1. InGaS3 (Cmc21), -3% [100] uniaxial strain, lateral dimensions fixed: SG4 calculated direct gap Eg,dir 1.978 eV; vs lab value: unstrained InGaS3 (P61): band gap = 2.73 eV (imaging spectroscopic ellipsometry)